- ordered Ga0.4Al0.6P0.2As0.8 (Imm2, No. 44): LAK theoretical E_g 2.03 eV
- C10H8As3O6Ta (C2, No. 5): HISS theoretical E_g 2.67 eV
- Sr2Si3 (Cmcm): r2SCAN-L theoretical E_g 0.00 eV
- TlSnSbBr6 (P312, No. 149), (0001) in-plane biaxial strain of -3.6%, no out-of-plane cell relaxation: hybrid DFT (HSE06) theoretical E_g 2.39 eV
- wurtzite-derived Mg2PN3, (100) in-plane biaxial strain of +2.4%, no out-of-plane cell relaxation: DFT (r2SCAN) theoretical E_g 3.96 eV [experiment: unstrained Mg2PN3 (Cmc21): band gap 5.3 eV (powder, N K-edge X-ray emission and absorption spectroscopy)]
- Li2BaSiO4 (I-42m, No. 121), biaxial ε_∥ = +1%, (100) plane: B3PW91 theoretical E_g 6.66 eV
- Sc3Ir2Ag3 (P-62m, No. 189): LDA (VWN) theoretical E_g 0.00 eV
- NiTa2Cl12 (P-1, No. 2), -3.6% [100] uniaxial strain, lateral dimensions fixed: hybrid DFT (HSE06) theoretical E_g 3.55 eV
- SrIn4Ge3 (P4/mmm, No. 123): DFT-PBEsol theoretical E_g 0.00 eV
- PbWO4 (I41/a, No. 88), same cell size and shape as CaWO4: LC-ωPBE theoretical E_g 8.02 eV [experiment: unstrained PbWO4 (scheelite, I41/a): band gap 3.9 eV]
- V5Ge3 (P63/mcm), -1% uniaxial strain along [1-100]: DFT-PBEsol theoretical E_g 0.00 eV [experiment: unstrained V5Ge3 (I4/mcm): band gap 0 eV (metallic, no gap)]
- ordered CoSi0.5Ge0.5 (P21, No. 4): hybrid DFT (HSE06) theoretical E_g 0.00 eV
- C10H6Se2 (P-1), +2% biaxial strain in the (001) plane, other dimensions held: HSEsol theoretical E_g 3.14 eV
- Ba2TlSbO6 (Fm-3m, No. 225): PBE0 theoretical E_g 1.75 eV
- ordered GeTe0.5S1.5 (C2, No. 5), uniaxial strain ∥ [010]: -0.5%: HSEsol theoretical E_g 2.52 eV
- CTe2 (R-3c, No. 167), under 1 GPa pressure: LC-ωPBE theoretical E_g 5.61 eV
- Y2MnPt4As3 (P-4m2, No. 115), same cell size and shape as Y2MnNi4As3: PBEsol+DMFT theoretical E_g 0.00 eV
- Pd2AuAgSn4 (P-3m1, No. 164), uniaxial strain ∥ [0001]: +1.5%: DFT-PBEsol theoretical E_g 0.00 eV
- ordered Al0.25In0.75Br3 (C2, No. 5), biaxial ε_∥ = +1.6%, (100) plane: optB88-vdW theoretical E_g 2.50 eV
- D022 TaPd3 (I4/mmm, No. 139), biaxial ε_∥ = -0.5%, (110) plane: DFT (r2SCAN) theoretical E_g 0.00 eV
- MgMnTeO6 (P312), at 4 GPa: hybrid DFT (HSE06) (remark: not the ground state) theoretical E_g 3.75 eV
- CuCo5 (Cmmm, No. 65): WC theoretical E_g 0.00 eV
- Al3N2Sb (Immm, No. 71): DFT-PBEsol theoretical E_g 0.00 eV
- ordered Rb0.5K0.5Cu2Cl2I (Pm, No. 6): r2SCAN0 theoretical E_g 4.42 eV